With PBEsol, we obtain for Na4AgF3Br2 (Immm) (+2% uniaxial strain along [010]) an E_strain of 0.942 meV per atom and a longitudinal stress in uniaxial tension (+) or compression (−) of 0.800 GPa.
With HSE06@PBE, we obtain for magnesium monosulfide (P63mc) (P = 3 GPa) a calculated smallest valence-to-conduction band gap at the same k-point of 4.745 eV.
With r2SCAN, we obtain for a 2D form of TiPt2S2Se4 (uniaxially strained by +2% along a shortest lattice vector) a harmonic average of the effective mass of holes over crystal directions of 0.400 m₀, an E_strain of 3.437 meV per atom and a uniaxial stress as force per unit width (positive for tension) of 1.556 N/m.
Calculations on Al2SeS (P-6m2) with r²SCAN+rVV10 yield a lowest zone-center optical phonon frequency (negative if imaginary) of 23.88 cm^-1.
With WC, we obtain for In2AlAs3 (P3m1) an average volume per atom of 26.3 Å^3/atom.
Calculations on 10H-zinc monosulfide (+1% equibiaxial strain in (10-10)) with r2SCAN yield a calculated band-gap energy of 2.46 eV. When unstrained ZnS (phase not stated) is measured, the band gap is 3.54 eV (298 K).
With r²SCAN+D3(BJ)-ATM, we obtain for Ba3ZrTi2O9 (Amm2) (-1% equibiaxial strain in (001)) (remark: doubtful: the result may have an error that comes from the set-up or the analysis) a harmonic average of the effective mass of holes over crystal directions of 1.362 m₀.
With PBEsol, we obtain for TaCo2Al (P4/mmm) (FM) an average volume per atom of 12.8 Å^3/atom.
Calculations on wurtzite cadmium(II) selenide (P63mc) with revPBE+D3(BJ) yield a bulk modulus B_0 of 52 GPa. When CdSe (P63mc) is measured, the bulk modulus is 53 GPa (wurtzite).
With LDA, we obtain for CoNb3S6 (P6322) (-1.5% equibiaxial strain in (0001)) a DOS near E_F (about ±0.4 eV) of 0.491 states/eV per atom.
With LDA, we obtain for PbGe5C2 (P3m1) a DOS near E_F (about ±0.2 eV) of 0.340 states/eV per atom.
With PBE, we obtain for BaNi2As2 (C2/m) a unit-cell parameter a of 12.45 Å, a length of lattice vector b of 4.169 Å, a unit-cell edge length c of 4.183 Å, a ρ_calc of 6.553 g/cc, an average nearest-neighbour interatomic distance of 2.571 Å and a ∠(a, c) of the conventional cell of 109.2 deg.
Calculations on Cu3Co2Ni3 (P-4m2) with EAM (force field) yield an average volume per atom of 11.3 Å^3/atom.
With GFN1-xTB (tight binding), we obtain for open-framework elemental silicon (Si24) (Cmcm) an average volume per atom of 23.7 Å^3/atom. When Si (Fd-3m) is measured, the volume is 20.02 Å³/atom (diffraction).
With PBEsol, we obtain for IrCu2Al3 (Cmmm) (+2.4% equibiaxial strain in (001)) a DOS near E_F (about ±0.2 eV) of 0.273 states/eV per atom, an E_strain of 7.358 meV per atom and an average of the two in-plane principal stresses (tension taken as positive) of 4.086 GPa.
With PBEsol, we obtain for a sheet of GaTe (on the lattice of GaSe) a harmonic average of the effective mass of holes over crystal directions of 0.169 m₀.